First-principles data

formula; symmetry; method; formation energy from the elements [eV atom⁻¹]; observed
Zr2CrNiIr2Al2; P-4m2; DFT (r2SCAN); -0.74; -
Ca4ZrNb3N8; R-3m; DFT (r2SCAN); -1.47; -
ordered RhGa0.8Al0.2; P4/mmm; DFT (r2SCAN); -0.81; -
Ba2SmBiO6; R-3; DFT (r2SCAN); -2.62; -
C6H3ClN2O4; P2_1/c; r2SCAN+rVV10; -0.09; -
Rh13Al2; P-1; DFT (r2SCAN); -0.26; -
ordered ScMg0.5Zn1.5; P4/mmm; DFT (r2SCAN); -0.31; -
C8H7N3O4; P-1; r2SCAN+rVV10; -0.34; -
Zr3Al2; P4/mbm; DFT (r2SCAN); -0.44; Zr3Al2 (tetragonal Zr3Al2 type (tP20), P42/mnm): formation enthalpy -245 kJ/mol (298 K, solution calorimetry in liquid Al)
Al2O3; P21/c; DFT (r2SCAN); -3.21; Al2O3 (α, R-3c): formation enthalpy -1669.8 kJ/mol (298 K)
Fr2CuAsBr6; Fm-3m; r2SCAN+rVV10; -1.10; -
ScNiPb; P-62m; DFT (r2SCAN); -0.42; -
Mg3Pd3Al; R-3m; DFT (r2SCAN); -0.65; -
CsRbF3; Cm; DFT (r2SCAN); -2.35; -
ordered K1.5Li0.5SeO3; P-3m1; DFT (r2SCAN); -1.59; -
RbPu2Cl7; Cmmm; r2SCAN+rVV10; -2.43; -